| Compound | Space group | Functional | ΔEf [eV atom⁻¹] | expt. |
|---|---|---|---|---|
| Cs11La13N2Se3S20 | Pm | DFT-r2SCAN | -2.09 | - |
| Hf3SnO8 | P2 | DFT-r2SCAN | -3.31 | - |
| GdCu8Mg3AlSi3Te4Se12 | Pm | DFT-r2SCAN | -0.61 | - |
| Ag2SnTe2Se | Cmc2_1 | r2SCAN+rVV10 | -0.15 | - |
| CsSc3ZrS6 | P2_1/m | DFT-r2SCAN | -2.05 | - |
| Ti6VZn3Al18 | R-3 | DFT-r2SCAN | -0.38 | - |
| AsTe3 | R-3m | r2SCAN+rVV10 | 0.10 | - |
| Cs3Li2CuTe3 | Cmme | HSE06+D3 | -1.06 | - |
| Ca2LaSbO6 | P21/c | r2SCANh | -2.86 | - |
| YPt | P6_3/mmc | DFT-r2SCAN | -1.29 | YPt (Pnma): formation enthalpy -208 kJ/mol (powder, direct synthesis calorimetry at 1473 K) |
| PbZn2O4 | P4_122 | r2SCAN+rVV10 | -1.38 | - |
| Nb2AuC | R-3m | DFT-r2SCAN | -0.46 | - |
| DyTm3O6 | R3 | DFT-r2SCAN | -3.94 | - |
| Cu3NiTe8 | R-3 | DFT-r2SCAN | -0.05 | - |
| Ba15BiCu8W8O48 | Pm | r2SCAN+U | -2.43 | - |
| Ag2Ga2Te3Se | C2 | r2SCAN+rVV10 | -0.35 | - |